Computed values

[HSE06+D3(BJ)] Eu2CuZn (R3m): volume per atom = 28.7 Å^3/atom
[N12] Ag2CdVTe4 (I-42m): volume per atom = 31.1 Å^3/atom
[SevenNet-0 (machine-learned potential)] CoNi2Ga3 (P4/mmm), at 2 GPa: volume per atom = 12.1 Å^3/atom
[MS-PBEl] HfNbGaC (P-3m1): volume per atom = 15.2 Å^3/atom
[HSE06] ScNi (Pm-3m): volume per atom = 15.7 Å^3/atom [observed: volume = 15.94 Å³/atom (diffraction)]
[LDA] TiRuCuSn (I-4m2): volume per atom = 14.6 Å^3/atom
[vdW-DF-cx] silver selenide (P-3m1) (remark: doubtful: it relaxed to a cell whose proportions differ from the given one's by over 8%): volume per atom = 20.0 Å^3/atom [observed: Ag2Se (P212121): volume = 19.86 Å³/atom (290 K, diffraction)]
[r2SCAN] BaYSe2F (P4/mmm): volume per atom = 27.2 Å^3/atom